{"formula": "gamma-CuBr", "sg": "F-43m", "case": "(110) surface, 4.0 Å film", "xc": "DFT-r2SCAN", "electron affinity [eV]": 2.98}
{"formula": "kyanite (Al2SiO5)", "sg": "P-1", "case": "neutral silicon vacancy defect (VSi) (site 1 of 2), 32 atoms per supercell", "xc": "PBE+D3", "net spin moment of the cell [μB]": 4, "largest spin moment on one atom [μB]": 0.716}
{"formula": "ordered Sn0.5Ge0.5Se0.5Te0.5", "sg": "R3m", "xc": "PET-MAD-S 1.6 (machine-learned potential)", "remark": "doubtful: it relaxed to a cell whose proportions differ from the given one's by over 8%; without LO-TO splitting", "top optical phonon [cm⁻¹]": 177}
{"formula": "SnPd(100) surface", "sg": "Pnma", "case": "12.3 Å slab", "xc": "SCAN", "remark": "doubtful", "density of states within about 0.2 eV of the Fermi level [states/eV per atom]": 0.354}
{"formula": "Al2RhRu(110) surface", "sg": "P4/mmm", "case": "6.3 Å slab", "xc": "DFT-PBEsol", "mean distance to the nearest neighbour [Å]": 2.548, "distance between the film's outermost nuclei [Å]": 4.202, "shortest distance between two atoms [Å]": 2.525}
{"formula": "Au2NiPd(110) surface", "sg": "P4/mmm", "case": "8.3 Å slab", "xc": "DFT-PBE", "surface energy [J/m²]": 1.24}
{"formula": "ordered Hf0.25Zr0.75O2", "sg": "I-42m", "xc": "DFT-PBEsol", "computed band gap [eV]": 4.06}
{"formula": "NiW(110) surface", "sg": "P4/mmm", "case": "3.7 Å slab", "xc": "DFT (LDA)", "remark": "doubtful: it includes the strain energy of another functional's geometry", "surface energy [J/m²]": 2.99}
{"formula": "WS2", "sg": "P63/mmc", "case": "sheet, 1 layer", "xc": "DFT (LDA)", "ionization potential [eV]": 5.94, "observed": "WS2 (R3m): ionisation energy 5.74 eV (film, 1 layer)"}
{"formula": "NaH6Al3Se2O14", "sg": "R-3m", "xc": "HSE06@PBE", "computed widest gap near the Fermi level [eV]": 5.421, "computed gap between filled and empty levels [eV]": 5.421}
{"formula": "Al2CuNi", "sg": "P4/mmm", "xc": "DFT-PBEsol", "density of states within about 0.2 eV of the Fermi level [states/eV per atom]": 0.235}
{"formula": "ZnNiLaSi(100) surface", "sg": "Cmmm", "case": "6.2 Å slab", "xc": "DFT-PBE", "mean distance to the nearest neighbour [Å]": 2.559, "distance between the film's outermost nuclei [Å]": 4.532, "shortest distance between two atoms [Å]": 2.310}
{"formula": "alpha-quartz-type BeF2", "xc": "DFT-PBE", "volume [Å³ per atom]": 12.0, "observed": "volume 11.21 Å³/atom (100 K, diffraction)"}
{"formula": "Pt2PdSeS5", "case": "2D slab", "xc": "DFT-PBEsol", "remark": "doubtful", "ionization potential [eV]": 6.26}
{"formula": "Ga3As2Sb", "sg": "P3m1", "case": "carbon atom occupying an arsenic lattice site (CAs) (site 2 of 2), x_C = 12.5%", "xc": "DFT-r2SCAN", "lattice constant a [Å]": 4.025, "lattice constant c [Å]": 10.03, "mean distance from the doped site to its 4 nearest neighbours [Å]": 2.061, "change in volume per atom [%]": -5.313}
{"formula": "GaSe", "case": "sheet", "xc": "DFT-r2SCAN", "ionization potential [eV]": 6.04}
{"formula": "SnMgN2", "sg": "P3m1", "case": "neutral magnesium vacancy defect (VMg), (0001)-oriented, in-plane biaxial strain of -2%, supercell size 36 atoms", "xc": "DFT-PBE", "net spin moment of the cell [μB]": 2.074, "largest spin moment on one atom [μB]": 0.378}
{"formula": "K2Au3", "sg": "Immm", "case": "(100) surface, 9.7 Å film", "xc": "DFT-PBE", "work function [eV]": 2.97}
{"formula": "Y2Se3", "sg": "R-3m", "xc": "HSE03", "computed band gap [eV]": 2.12}
{"formula": "TaTiGe2Si2", "sg": "C2", "case": "indium atom occupying a silicon lattice site (InSi) (10-fold site), x_In = 8.33%", "xc": "DFT-r2SCAN", "density of states within about 0.4 eV of the Fermi level [states/eV per atom]": 0.289}
{"formula": "MgZnSe2", "sg": "P-4m2", "xc": "DFT-PBEsol", "energy of mixing from ZnSe and MgSe in the F-43m structure [meV/atom]": 16.57}
{"formula": "η-Sn4Au", "sg": "Ccce", "xc": "DFT-PBE", "density of states within about 0.2 eV of the Fermi level [states/eV per atom]": 0.474}
{"formula": "2H-MoS2", "case": "niobium atom occupying a molybdenum lattice site (NbMo), 12.5% Nb doping, +1% biaxial strain in the (0001) plane", "xc": "GFN1-xTB (tight binding)", "computed widest gap near the Fermi level [eV]": 1.220, "computed gap between filled and empty levels [eV]": 0.000}
{"formula": "FeAlCo2", "sg": "P4/mmm", "xc": "DFT-r2SCAN", "remark": "doubtful: it includes the strain energy of another functional's geometry", "energy of mixing from CoFe and CoAl in the Pm-3m structure [meV/atom]": 11.26}
{"formula": "BiSbSe2Te", "sg": "R3m", "xc": "MACE-MPA-0+D3(BJ) (machine-learned potential)", "energy of formation [eV per atom]": -0.29}
{"formula": "GaAlP2", "sg": "P-4m2", "case": "Hg substituting for Ga, 1 in 8", "xc": "DFT-PBEsol", "lattice constant a [Å]": 3.873, "lattice constant c [Å]": 5.471, "mean distance from the doped site to its 4 nearest neighbours [Å]": 2.500, "change in volume per atom [%]": 1.150}
{"formula": "wurtzite-derived MgGeN2(100) surface", "case": "8.2 Å slab", "xc": "DFT-PBE", "ionization potential [eV]": 4.83}
{"formula": "h-MgO(11-20) surface", "case": "10.5 Å slab", "xc": "DFT-PBEsol", "computed band gap [eV]": 3.06, "observed": "bulk MgO (rocksalt, Fm-3m): band gap 7.77 eV (300 K)"}
{"formula": "In6Te3Se2S", "sg": "Cm", "xc": "DFT-r2SCAN", "remark": "doubtful: it includes the strain energy of another functional's geometry", "energy of formation [eV per atom]": -0.55}
{"formula": "Mg3Zn2O5", "sg": "R-3m", "case": "neutral O vacancy (next to 6 Mg), 40-atom cell, from the pure elements", "xc": "DFT (LDA)", "remark": "doubtful: it includes the strain energy of another functional's geometry", "defect formation energy [eV]": 7.39}
{"formula": "NiTe2", "sg": "C2/m", "case": "Cr substituting for Ni, under -0.75% of biaxial strain in the (10-10) plane, 1 in 8", "xc": "DFT (LDA)", "remark": "doubtful: it includes the strain energy of another functional's geometry", "substitution energy [eV]": 0.69}
{"formula": "Co2Al", "sg": "P-3m1", "case": "neutral Co vacancy (next to 8 Co), 36-atom cell", "xc": "DFT-r2SCAN", "density of states within about 0.4 eV of the Fermi level [states/eV per atom]": 0.617, "spin polarisation near the Fermi level [%]": -35.18, "net spin moment of the cell [μB]": 27.21, "largest spin moment on one atom [μB]": 2.209}